Computed values

Formula	Space group	Case	Functional	Remark	Result	observed
YScAl2N4	C2/m	-1.2% biaxial strain in the (010) plane	HSE12s	-	calculated band gap 1.96 eV	-
η-AuSn4	Ccce	+3% uniaxial strain along [100]	DFT (PBEsol)	doubtful	E_strain 3.899 meV atom⁻¹	-
Fe₂Ga₂S₅	P3̄m1, trigonal	[112̄0] axis strained uniaxially by +1.2%	HSE06 hybrid DFT	not the ground state	total magnetic moment per atom 0.89 Bohr magnetons per atom	-
Ag2InAlSeS3	P1	-	DD-PBE0	-	calculated band gap 2.13 eV	-
Ta2PtPd	Cmmm	+1.5% biaxial strain in the (001) plane, other dimensions held	HSEsol	-	density of electronic states g(E) within roughly 0.2 eV on either side of the Fermi level 0.478 states/eV per atom; average band velocity magnitude at EF 6.630 10⁵ m/s; average in-plane stress (tensile positive) 9.041 GPa	-
Ir2CoNi	C2/m	+1.5% uniaxial strain along [100], other dimensions held	BLYP	-	density of electronic states g(E) within roughly 0.2 eV on either side of the Fermi level 1.403 states/eV per atom; average band velocity magnitude at EF 3.286 10⁵ m/s; near-EF spin polarization -13.75 %; largest atomic spin magnetic moment 1.618 μB	-
TiAg	Pmma, orthorhombic	under biaxial strain of +2.4% in the (010) plane, other dimensions fixed	HSE06 hybrid DFT	without LO-TO splitting	top zone-centre optical mode 194 1/cm	-
VCoGe	P6₃/mmc, hexagonal	(0001) plane strained biaxially by -0.8%	HSE06 hybrid DFT	-	calculated band gap 0.00 eV	-
AuGaSe₂	P4₂/m, tetragonal	-	mTASK	-	average electron effective mass 0.89 m0	-
magnetite (Fe3O4)	Fd-3m	+3% uniaxial strain along [001]	SevenNet-0 (machine-learned potential)	without LO-TO splitting	top zone-centre optical mode 557 1/cm	unstrained Fe3O4 (cubic spinel (above Verwey transition), Fd-3m): highest zone-centre phonon 670 cm⁻¹ (single crystal, 150 K, polarized Raman scattering)
Sr₄Mg₂BiAsSb₂	Pm, monoclinic	using the Ba₄Mg₂BiAsSb₂ cell parameters	HLE17	-	calculated lowest direct band-gap energy E_dir 1.308 eV	-
RbGeH3	P21/m	-	DFT (PBEsol)	-	S-wave velocity of the polycrystalline material 1.558 km/s; Debye temperature from elastic constants 198.4 K	-
AuCuGa₂O₄	P6̄m2, hexagonal	-	DFT (PBEsol)	-	C33 477.3 GPa; C44 29.14 GPa; Voigt-Reuss-Hill Poisson ratio ν_VRH 0.344; polycrystalline longitudinal elastic wave velocity vl 5.474 km/s; S-wave velocity of the polycrystalline material 2.672 km/s; Debye temperature from elastic constants 396.4 K	-
CdCoNiPb	F4̄3m, cubic	-	HSE06 hybrid DFT	without LO-TO splitting	top zone-centre optical mode 156 1/cm	-
Ti₂V₂Au	I4/mmm, tetragonal	-	MACE-MPA-0 (machine-learned potential)	-	K0 116 GPa	-
Mg2CdZnTe4	Pmm2	-	r2SCAN meta-GGA	-	mean electronic dielectric constant ε∞ 6.174; n∞ (orientational average) 2.485	-
Ba₂Fe₂Rh₂As₃P	C2, monoclinic	-	HSE06 hybrid DFT	-	density of electronic states g(E) within roughly 0.2 eV on either side of the Fermi level 0.319 states/eV per atom	-
In5N2P2As	R3m	+2.4% biaxial strain in the (0001) plane, other dimensions held	HSE06 hybrid DFT	-	calculated band gap 0.00 eV	-
La2Se3	Fddd	-	DFT (PBEsol)	-	formation energy from the elements -1.92 eV/atom	La2Se3 (I-43d): formation enthalpy -933.5 kJ/mol, or -1.935 eV/atom
Rb₂KTlI₄	P2/m, monoclinic	-	DFT (PBEsol)	without LO-TO splitting	top zone-centre optical mode 108 1/cm	-
TiPdCuAu	I4̄m2, tetragonal	-	DFT (PBEsol)	-	formation energy from the elements -0.39 eV/atom	-
NbV₃Ni₈	Immm, orthorhombic	under biaxial strain of +1% in the (001) plane, other dimensions fixed	r2SCAN meta-GGA	-	density of electronic states g(E) within roughly 0.4 eV on either side of the Fermi level 0.664 states/eV per atom; E_strain 3.922 meV atom⁻¹; average in-plane stress (tensile positive) 5.186 GPa	-
wurtzite BP	-	[0001] axis strained uniaxially by -1.2%	GW (G0W0@r2SCAN)	-	calculated lowest direct band-gap energy E_dir 3.668 eV	BP (F-43m): smallest direct gap 4.25 eV (film, photo- and electroreflectance)
TiWCAs	P6₃mc, hexagonal	-	PET-MAD-S 1.6 (machine-learned potential)	without LO-TO splitting	top zone-centre optical mode 614 1/cm	-